DFT results

vanadium molybdenum oxide VMo2O6 (space group P42/mnm)
functional: r²SCAN
maximum local magnetic moment: 1.14 Bohr magnetons
magnetization: 0.00 T
abs(P(EF)): 0.00 %
energy gain of the FM state over the most stable alternative spin configuration: -21 meV per magnetic atom

scandium carbide Sc2C (space group P-3m1)
functional: r2SCAN+rVV10
maximum local magnetic moment: 0.10 Bohr magnetons
magnetization: 0.00 T
abs(P(EF)): 0.00 %
energy gain of the FM state over the most stable alternative spin configuration: -27 meV per magnetic atom

Bi2Mn13Al4Si2O28 (space group C2/m)
functional: r2SCAN+U
remark: the magnetic order is undecided
maximum local magnetic moment: 4.29 Bohr magnetons
magnetization: 0.10 T
energy gain of the FM state over the most stable alternative spin configuration: -47 meV per magnetic atom

TcAl2 (space group Immm)
functional: r²SCAN
maximum local magnetic moment: 0.45 Bohr magnetons
magnetization: 0.19 T
abs(P(EF)): 31 %
energy gain of the FM state over the most stable alternative spin configuration: 10 meV per magnetic atom

yttrium iron chromium oxide Y2FeCrO6 (space group P21/c)
functional: r2SCAN+U
maximum local magnetic moment: 3.94 Bohr magnetons
magnetization: 0.00 T
energy gain of the FM state over the most stable alternative spin configuration: -94 meV per magnetic atom

Cr2Ga2NiMgO8 (space group C2)
functional: r2SCAN+U
maximum local magnetic moment: 2.43 Bohr magnetons
magnetization: 0.00 T
energy gain of the FM state over the most stable alternative spin configuration: -9 meV per magnetic atom

Ce-Ni-Cu-Al compound CeNi2Cu2Al (space group Cmmm)
functional: r²SCAN
remark: the magnetic order is undecided
maximum local magnetic moment: 0.69 Bohr magnetons
magnetization: 0.00 T
abs(P(EF)): 0.00 %
energy gain of the FM state over the most stable alternative spin configuration: -4 meV per magnetic atom

barium magnesium manganese iodide Ba16MgMn7I48 (space group P-1)
functional: r2SCAN+U+rVV10
remark: the magnetic order is undecided
maximum local magnetic moment: 4.61 Bohr magnetons
magnetization: 0.02 T
energy gain of the FM state over the most stable alternative spin configuration: -1 meV per magnetic atom

CaCu3Ti4O12 (space group Im-3)
functional: PBEsol
maximum local magnetic moment: 0.53 Bohr magnetons
magnetization: 0.00 T
energy gain of the FM state over the most stable alternative spin configuration: -18 meV per magnetic atom
experiment: ordered moment = 0.796 μB (for Cu, 2 K, four-circle neutron diffraction)

barium chromium niobium oxide Ba8CrNb7O28 (space group Cm)
functional: r²SCAN
remark: the magnetic order is undecided
maximum local magnetic moment: 0.73 Bohr magnetons
magnetization: 0.01 T
energy gain of the FM state over the most stable alternative spin configuration: 0.0 meV per magnetic atom

magnesium iron germanide MgFe47Ge16 (space group I4/mmm)
functional: r²SCAN
maximum local magnetic moment: 2.75 Bohr magnetons
magnetization: 1.80 T
abs(P(EF)): 2 %
energy gain of the FM state over the most stable alternative spin configuration: 67 meV per magnetic atom

MnFe2Sn3 (space group Cmmm)
functional: r²SCAN
maximum local magnetic moment: 3.24 Bohr magnetons
magnetization: 0.78 T
abs(P(EF)): 14 %
energy gain of the FM state over the most stable alternative spin configuration: 9 meV per magnetic atom

La3Re2O10 (space group C2/m)
functional: r²SCAN
maximum local magnetic moment: 0.16 Bohr magnetons
magnetization: 0.00 T
energy gain of the FM state over the most stable alternative spin configuration: -4 meV per magnetic atom

Sc3C (space group R-3m)
functional: r²SCAN
maximum local magnetic moment: 0.67 Bohr magnetons
magnetization: 0.00 T
abs(P(EF)): 0.00 %
energy gain of the FM state over the most stable alternative spin configuration: -30 meV per magnetic atom

alpha-Co2Si
functional: PBEsol
remark: the magnetic order is undecided
maximum local magnetic moment: 0.29 Bohr magnetons
magnetization: 0.16 T
abs(P(EF)): 25 %
energy gain of the FM state over the most stable alternative spin configuration: 3 meV per magnetic atom

bismuth copper oxide Bi2CuO4 (space group P4/ncc)
functional: r2SCAN+U
maximum local magnetic moment: 0.65 Bohr magnetons
magnetization: 0.00 T
energy gain of the FM state over the most stable alternative spin configuration: -7 meV per magnetic atom
experiment: ordered moment = 0.93 μB (for Cu, 1.5 K, neutron powder diffraction)

europium palladium boride EuPd3B (space group Pm-3m)
functional: r2SCAN+rVV10
maximum local magnetic moment: 6.70 Bohr magnetons
magnetization: 0.00 T
abs(P(EF)): 0.00 %
energy gain of the FM state over the most stable alternative spin configuration: -13 meV per magnetic atom

CuAl2-type FeGe2
functional: r²SCAN
maximum local magnetic moment: 2.08 Bohr magnetons
magnetization: 0.00 T
abs(P(EF)): 0.00 %
energy gain of the FM state over the most stable alternative spin configuration: -68 meV per magnetic atom
experiment: ordered moment = 1 μB (for Fe, 4.2 K, approximate)

Mn-Co-Ga compound MnCo2Ga8 (space group I4/mmm)
functional: r²SCAN
maximum local magnetic moment: 2.56 Bohr magnetons
magnetization: 0.20 T
abs(P(EF)): 83 %
energy gain of the FM state over the most stable alternative spin configuration: 27 meV per magnetic atom

chromium rhodium carbide Cr2Rh2C (space group R-3m)
functional: r²SCAN
maximum local magnetic moment: 1.02 Bohr magnetons
magnetization: 0.00 T
abs(P(EF)): 0.00 %
energy gain of the FM state over the most stable alternative spin configuration: -38 meV per magnetic atom

ScMn2Al5 (space group I4/mmm)
functional: PBEsol
maximum local magnetic moment: 2.15 Bohr magnetons
magnetization: 0.00 T
abs(P(EF)): 0.00 %
energy gain of the FM state over the most stable alternative spin configuration: -16 meV per magnetic atom

PdCdAs4O12 (space group P-31m)
functional: r²SCAN
maximum local magnetic moment: 1.39 Bohr magnetons
magnetization: 0.00 T
energy gain of the FM state over the most stable alternative spin configuration: -1 meV per magnetic atom

V-Pd compound VPd5 (space group Cmmm)
functional: r²SCAN
maximum local magnetic moment: 1.59 Bohr magnetons
magnetization: 0.00 T
abs(P(EF)): 0.00 %
energy gain of the FM state over the most stable alternative spin configuration: -16 meV per magnetic atom

calcium titanium tungsten oxide Ca2TiWO6 (space group P21/c)
functional: r2SCAN+U
maximum local magnetic moment: 0.85 Bohr magnetons
magnetization: 0.00 T
energy gain of the FM state over the most stable alternative spin configuration: -14 meV per magnetic atom